orthorhombic VOBr<sub>2</sub> (space group Immm), 2D sheet, 3 layers by r2SCAN+D3(BJ) => largest spin moment on one atom 0.907 μB
trigonal Ba<sub>2</sub>SH<sub>2</sub> (space group P-3m1), As on the S site (AsS), 1 in 6 by PBEsol (remark: doubtful: two programs disagree under PBEsol) => largest spin moment on one atom 0.522 μB
cubic Cs<sub>2</sub>NaTiCl<sub>6</sub>(110) (space group Fm-3m), 7.3 Å film by HSE06 => largest spin moment on one atom 0.859 μB
LiFePb2O6, (010) film, about 8 Å thick (on the ordered crystal's own axes), with Sn for the outermost Pb by r2SCAN => largest spin moment on one atom 4.030 μB
trigonal TiSn<sub>2</sub>S<sub>2</sub>Se<sub>4</sub> (space group P-3m1), I on the Se site (ISe) (next to 3 Ti), 1 in 16 by r2SCAN+rVV10 => largest spin moment on one atom 0.290 μB
monoclinic VSnSe<sub>4</sub> (space group C2/m) by HSE06+D3(BJ) => largest spin moment on one atom 1.469 μB
Sr2ScRuO6 (space group R-3) by vdW-DF-C09 (remark: not the ground state; doubtful: the moment doesn't fit the electron count, so bands are partly filled on this k-mesh) => largest spin moment on one atom 1.673 μB [experiment: Sr2ScRuO6 (P21/c): ordered moment = 1.97 μB (for Ru, 3 K, neutron powder diffraction)]
tetragonal Ti<sub>4</sub>Ru<sub>2</sub>NiAl<sub>9</sub> (space group P4mm), Mn on the Ti site (MnTi) (site 4 of 4), 1 in 8 by HSE06 => largest spin moment on one atom 4.045 μB